DFT results

Task: estimate the DFT (PBE) result for spinel Lu2CdSe4 (biaxially strained by +1.5% in the (110) plane).
Answer: CBM effective mass 0.13 m0

Q: What does SevenNet-0 (machine-learned potential) give for ScZn2Ge (P4/mmm)?
A: The wavenumber of the lowest-lying optical phonon at the Brillouin zone centre (negative if imaginary) is 49.47 cm^-1.

Task: estimate the PET-MAD-S 1.6 (machine-learned potential) result for Ba2SrTi3O9 (Pm) (biaxially strained by +1.6% in the (001) plane).
Answer: E(ε) − E(0) 3.886 meV atom⁻¹ and mean in-plane normal stress in the tension-positive convention 2.934 GPa

Q: What does DFT (PBEsol) give for hexagonal hafnium diboride (-3% axial strain in the [0001] direction)?
A: The volume per atom is 9.6 Å^3/atom.
In the lab, unstrained HfB2 (P6/mmm) shows a volume of 9.90 Å³/atom (diffraction).

Q: What does DFT (PBE) give for AlSb (aluminum antimonide) (-2% axial strain in the [111] direction) (remark: without LO-TO splitting)?
A: The highest-frequency Γ mode without LO–TO splitting is 312 cm^-1.
Experiment gives unstrained AlSb (F-43m) a highest zone-centre phonon of 319 cm⁻¹ (infrared reststrahlen reflectivity).

Q: What does DFT (PBE) give for Ta4Nb3C7 (R-3m) (biaxially strained by +2% in the (0001) plane)?
A: The near-Fermi-level density of states (DOS, window half-width ≈ 0.4 eV) is 0.348 states/eV per atom, the E(ε) − E(0) is 16.45 meV atom⁻¹ and the mean in-plane normal stress in the tension-positive convention is 11.30 GPa.

Task: estimate the PET-OMAD-S (machine-learned potential) result for Pb (lead) (Fd-3m) (at 1.5 GPa).
Answer: K0 36 GPa
As measured, Pb (Fm-3m) at ambient pressure has a bulk modulus of 45.8 GPa (293 K, typical value).

Q: What does PBEsol+D3(BJ) give for BeGeCTe (I212121)?
A: The calculated energy band gap is 0.00 eV.

Task: estimate the TPSS result for CaGeSi (R3m).
Answer: near-Fermi-level density of states (DOS, window half-width ≈ 0.2 eV) 0.194 states/eV per atom and Fermi-surface average of vF 4.225 10⁵ m/s

Task: estimate the DFT (PBEsol) result for AgBSi (P6_3/mmc) (at 7.5 GPa).
Answer: volume per atom 12.9 Å^3/atom

Task: estimate the SevenNet-0+D3(BJ) (machine-learned potential) result for Lu2AsPO8 (I-4m2).
Answer: K0 151 GPa

Q: What does PET-OMAD-S (machine-learned potential) give for W6PtAl (Pm-3) (biaxially strained by +1% in the (001) plane)?
A: The E(ε) − E(0) is 5.622 meV atom⁻¹ and the mean in-plane normal stress in the tension-positive convention is 5.755 GPa.